{"formula": "WMoS2Se2", "sg": "Pm", "case": "sheet, 1 layer", "xc": "HSE06@PBE", "remark": "doubtful", "CBM depth below vacuum [eV]": 3.93}
{"formula": "chalcopyrite CuInSe2", "sg": "I-42d", "case": "(110) surface, 8.2 Å film", "xc": "DFT (LDA)", "CBM depth below vacuum [eV]": 4.67, "lab value": "CuInSe2 (I-42d): electron affinity = 4.58 eV"}
{"formula": "Bi2O2Te", "sg": "I4/mmm", "case": "(101) surface, 3.8 Å film", "xc": "PBE+D3(BJ)", "CBM depth below vacuum [eV]": 3.83}
{"formula": "ordered AlP0.5As0.5", "sg": "R3m", "case": "(11-20) surface, t_film = 9.9 Å", "xc": "rSCAN", "CBM depth below vacuum [eV]": 4.62}
{"formula": "HgCdSSe", "sg": "R3m", "case": "(11-20) surface, t_film = 4.3 Å", "xc": "DFT-PBE", "CBM depth below vacuum [eV]": 4.16}
{"formula": "dicalcium stannate (Ca2SnO4)", "sg": "Pbam", "case": "(100) surface, t_film = 8.6 Å", "xc": "PBE+rVV10L", "CBM depth below vacuum [eV]": 4.06}
{"formula": "zinc silicon nitride (ZnSiN2)", "sg": "R3m", "case": "(11-20) surface, t_film = 9.2 Å", "xc": "PBE0@PBE", "CBM depth below vacuum [eV]": 3.62}
{"formula": "zinc(II) selenide (ZnSe)", "case": "(110) surface, t_film = 8.0 Å", "xc": "BLYP+D3(BJ)", "CBM depth below vacuum [eV]": 3.54, "lab value": "electron affinity = 4.12 eV ((110) face, photoemission ionisation energy minus band gap)"}
{"formula": "ordered Sb2Se1.5Te1.5", "sg": "Cm", "case": "nanosheet, 1L nanosheet", "xc": "DFT (LDA)", "remark": "doubtful", "CBM depth below vacuum [eV]": 4.84}
{"formula": "cristobalite-type germanium oxide", "sg": "P4_12_12", "case": "(001) surface, t_film = 11.0 Å", "xc": "DFT-r2SCAN", "CBM depth below vacuum [eV]": 5.94}
{"formula": "niobium mononitride (NbN)", "sg": "I4_1md", "case": "(110) surface, t_film = 5.1 Å", "xc": "DFT-HSE06", "CBM depth below vacuum [eV]": 2.49}
{"formula": "ordered Hf0.5Ti0.5O2", "sg": "P2_1/m", "case": "(010) surface, t_film = 3.6 Å", "xc": "WC", "CBM depth below vacuum [eV]": 4.08}
{"formula": "germanium(II) sulfide (GeS)", "case": "nanosheet", "xc": "optB86b-vdW", "CBM depth below vacuum [eV]": 3.31}
{"formula": "rock-salt zinc(II) oxide", "case": "(001) surface, t_film = 4.3 Å", "xc": "DFT-PBEsol", "CBM depth below vacuum [eV]": 4.47, "lab value": "ZnO (P63mc): electron affinity = 4.3 eV"}
{"formula": "B20 iron monosilicide", "case": "(001) surface, t_film = 4.5 Å", "xc": "DFT-PBEsol", "remark": "doubtful", "CBM depth below vacuum [eV]": 4.67}
{"formula": "HfZrO4", "sg": "Pmmn", "case": "(010) surface, 5.4 Å film", "xc": "DFT-PBE", "CBM depth below vacuum [eV]": 2.28}
{"formula": "ordered Ge0.5Si0.5O2", "sg": "Cmmm", "case": "(100) surface, t_film = 9.2 Å", "xc": "TPSS", "CBM depth below vacuum [eV]": 4.94}
{"formula": "Ta3N5", "sg": "Cmcm", "case": "(001) surface, 15.5 Å film", "xc": "DFT-PBE", "CBM depth below vacuum [eV]": 3.57}
{"formula": "hafnium dioxide (HfO2)", "sg": "Pbca", "case": "(001) surface, t_film = 10.1 Å", "xc": "DFT-r2SCAN", "CBM depth below vacuum [eV]": 3.34, "lab value": "HfO2 (phase not stated): electron affinity = 2.7 eV"}
{"formula": "Zn2Mg2STe3", "sg": "Cm", "case": "(010) surface, t_film = 4.3 Å", "xc": "DFT-PBEsol", "CBM depth below vacuum [eV]": 3.08}
{"formula": "LaOBiSe2", "case": "nanosheet", "xc": "DFT-r2SCAN", "CBM depth below vacuum [eV]": 4.35}
{"formula": "InAl2BP4", "sg": "P3m1", "case": "(11-20) surface, 9.4 Å film", "xc": "PBE0@PBE", "CBM depth below vacuum [eV]": 3.38}
{"formula": "Al2InP3", "case": "thin (010)-oriented layer, ~12 Å thick ({110} of the parent cubic lattice)", "xc": "LAK", "CBM depth below vacuum [eV]": 4.23}
{"formula": "PdSeS", "sg": "Pca2_1", "case": "(100) surface, t_film = 5.8 Å", "xc": "DFT-PBE", "CBM depth below vacuum [eV]": 4.66}
{"formula": "GaInSSe", "sg": "R3m", "case": "nanosheet, 1L nanosheet", "xc": "DFT-PBE", "remark": "doubtful", "CBM depth below vacuum [eV]": 4.51}
{"formula": "wurtzite MgO", "sg": "P63mc", "case": "(10-10) surface, 14.3 Å film", "xc": "DFT-PBEsol", "CBM depth below vacuum [eV]": 2.57, "lab value": "MgO (Fm-3m): electron affinity = 0.85 eV"}
{"formula": "SrCaTe2", "sg": "P4/mmm", "case": "(110) surface, 12.9 Å film", "xc": "DFT-r2SCAN", "CBM depth below vacuum [eV]": 2.57}
{"formula": "molybdic oxide (MoO3)", "case": "nanosheet", "xc": "DFT-PBEsol", "CBM depth below vacuum [eV]": 6.85}
{"formula": "BiSbTe3", "case": "nanosheet", "xc": "PBE+rVV10L", "CBM depth below vacuum [eV]": 4.32}
{"formula": "HgTe", "sg": "F-43m", "case": "(110) surface, 6.9 Å film", "xc": "PW91", "CBM depth below vacuum [eV]": 4.00, "lab value": "HgTe (F-43m): electron affinity = 5.5 eV"}
{"formula": "ZnMnTe2", "sg": "R3m", "case": "(11-20) surface, t_film = 6.5 Å", "xc": "DFT-PBEsol", "remark": "not the ground state", "CBM depth below vacuum [eV]": 4.55}
{"formula": "indium(III) phosphide (InP)", "case": "(110) surface, t_film = 4.2 Å", "xc": "DFT-PBEsol", "CBM depth below vacuum [eV]": 3.68, "lab value": "electron affinity = 4.4 eV ((110) face, derived from the photoelectric threshold)"}